Simulation summary

## orthorhombic silver orthothiophosphate in No. 31
optB88-vdW results
calculated VBM–CBM gap: 0.98 eV
experiment: band gap 2.43 eV (powder, diffuse reflectance)

## monoclinic MgB$_2$SeS$_3$ in No. 8, +0.75% biaxial strain parallel to (100)
HSE06 hybrid DFT results
calculated VBM–CBM gap: 2.80 eV

## La2TeSeCl2 in Pmm2
HSE06+D3(BJ) results
calculated VBM–CBM gap: 2.82 eV

## orthorhombic BaPdSi$_3$ (barium palladium silicide) in No. 42
HSE06 hybrid DFT results
calculated VBM–CBM gap: 0.00 eV

## tetragonal Al$_3$NAs$_2$ in No. 119, uniaxially strained by +1.5% along [110]
GLLB-SC results
calculated VBM–CBM gap: 1.22 eV

## rhombohedral Ge$_3$H$_{12}$GaN in No. 160
PBEsol+D3(BJ) results
calculated VBM–CBM gap: 4.15 eV

## HfSSe in P3m1, -1% biaxial strain in the (0001) plane
HSE12s results
calculated VBM–CBM gap: 0.84 eV

## Sc3Se2O2 in C2/m
r2SCAN+D3(BJ) results
calculated VBM–CBM gap: 0.00 eV